Computed values

Within r²SCAN, orthorhombic LiAcCd2O4 [Cmcm, orthorhombic] is found to have a cell volume per atom of 13.4 Å3/atom.
Sr2IrAuIn4 [Amm2] was studied in r²SCAN, where its cell volume per atom equals 25.0 Å3/atom.
Within r²SCAN, tetragonal Mg2Rh4AlSn [P4/mmm, tetragonal] is found to have a cell volume per atom of 14.6 Å3/atom.
Within r2SCAN+rVV10, monoclinic ordered ScBr0.5Cl1.5 [C2/m, monoclinic] is found to have a cell volume per atom of 23.7 Å3/atom.
Within r²SCAN, monoclinic La7Rh17P12 [C2/m, monoclinic] is found to have a cell volume per atom of 16.8 Å3/atom.
Within r²SCAN, monoclinic Y2AuZn [Pm, monoclinic] is found to have a cell volume per atom of 23.5 Å3/atom.
hexagonal RuTa3S6 [P6_322, hexagonal] was studied in r²SCAN, where its cell volume per atom equals 17.1 Å3/atom.
orthorhombic CrVO4 was studied in r2SCAN+U, where its cell volume per atom equals 11.5 Å3/atom. In experiments on CrVO4 (Cmcm), the volume is 11.38 Å³/atom (diffraction).